DFT results

rhombohedral VZnN₂ in R-3m; PET-OMAD-S (machine-learned potential); min. optical phonon freq. at Γ (imag. as negative) 101.2 cm^-1
tetragonal zirconium oxide; MS0; atomic volume 11 Å³ per atom [experiment: volume = 11.13 Å³/atom (diffraction)]